orthorhombic NbMnB2 (Pnma, orthorhombic); r2SCAN meta-GGA; net magnetic moment 0.00 μB/atom
orthorhombic AuV3O6 (Pmn21, orthorhombic); r²SCAN+U (remark: the magnetic order is undecided); net magnetic moment 0.31 μB/atom
orthorhombic CaYNiF7 (Pca21, orthorhombic); r²SCAN+U; net magnetic moment 0.00 μB/atom
cubic CrTe2 (Pa-3, cubic); r2SCAN meta-GGA; net magnetic moment 0.00 μB/atom; vs measured: CrTe2 (P-3m1): saturation moment per atom = 0.7 μB (magnetisation)
monoclinic Ga5Ge2 (P21/c, monoclinic); r2SCAN meta-GGA; net magnetic moment 0.00 μB/atom
orthorhombic Zn3MoO5 (Cmc21, orthorhombic); r2SCAN meta-GGA; net magnetic moment 0.00 μB/atom
tetragonal GaSi2Sb (P-421m, tetragonal); r²SCAN+rVV10; net magnetic moment 0.00 μB/atom
orthorhombic TiGe3N5 (Pnma, orthorhombic); r2SCAN meta-GGA; net magnetic moment 0.00 μB/atom
monoclinic CrRuTe3 (P2/c, monoclinic); r²SCAN+rVV10 (remark: the magnetic order is undecided); net magnetic moment 0.60 μB/atom
Sc2O3 (R-3c); HSE06 hybrid DFT; net magnetic moment 0.00 μB/atom
cubic Fe4CoPd3 (Im-3m, cubic); r2SCAN meta-GGA; net magnetic moment 1.98 μB/atom
hexagonal Nb3Mn3ZnGeSi (P-6, hexagonal); r2SCAN meta-GGA; net magnetic moment 0.93 μB/atom
rhombohedral CoNi4GaTe2 (R-3m, rhombohedral); r2SCAN meta-GGA; net magnetic moment 0.00 μB/atom
monoclinic NiPd6InTe (C2/m, monoclinic); r2SCAN meta-GGA (remark: the magnetic order is undecided); net magnetic moment 0.00 μB/atom
cubic ZnSb2Te4 (Fd-3m, cubic); HSEsol; net magnetic moment 0.00 μB/atom
Mg3MnScN4 (Cm); r2SCAN meta-GGA; net magnetic moment 0.00 μB/atom
rhombohedral MnCoGa2 (R-3m, rhombohedral); r2SCAN meta-GGA; net magnetic moment 0.00 μB/atom; vs measured: MnCoGa2 (Fm-3m): saturation moment per atom = 0.335 μB (5 K, magnetometry)
Heusler Ni2ZrGa (Fm-3m); r2SCAN meta-GGA; net magnetic moment 0.00 μB/atom
triclinic ScPtGe2As5 (P-1, triclinic); r²SCAN+rVV10; net magnetic moment 0.00 μB/atom
Na4CaCd3Zr2O10 (C2/m); HSE06 hybrid DFT; net magnetic moment 0.00 μB/atom
forsterite (Mg2SiO4) (Pnma, orthorhombic); r2SCAN meta-GGA; net magnetic moment 0.00 μB/atom
triclinic BaCo2SnN2 (P-1, triclinic); r2SCAN meta-GGA (remark: the magnetic order is undecided); net magnetic moment 0.60 μB/atom
Cs2CI (I-42d); r2SCAN meta-GGA; net magnetic moment 0.00 μB/atom
monoclinic BaSrCu2S3 (P21/m, monoclinic); r2SCAN meta-GGA; net magnetic moment 0.00 μB/atom
CaScCF (Pmmn); r2SCAN meta-GGA; net magnetic moment 0.00 μB/atom
monoclinic Li2FeTe2 (C2/m, monoclinic); r2SCAN meta-GGA; net magnetic moment 0.00 μB/atom
tetragonal FeSi2 (P4/mmm, tetragonal); OFR2; net magnetic moment 0.00 μB/atom
orthorhombic SrCaMoO5 (Pna21, orthorhombic); r2SCAN meta-GGA; net magnetic moment 0.00 μB/atom
nickeline (NiAs) (P63/mmc); r²SCAN+rVV10; net magnetic moment 0.00 μB/atom
tetragonal Mn2CoGeC (P4/mmm, tetragonal); r2SCAN meta-GGA; net magnetic moment 0.00 μB/atom
triclinic Zr2Sn4Ta2O13 (P1, triclinic); r2SCAN meta-GGA; net magnetic moment 0.00 μB/atom
monoclinic BiCuVO4(O2) (P21/c, monoclinic); r²SCAN+rVV10 (remark: the magnetic order is undecided); net magnetic moment 0.11 μB/atom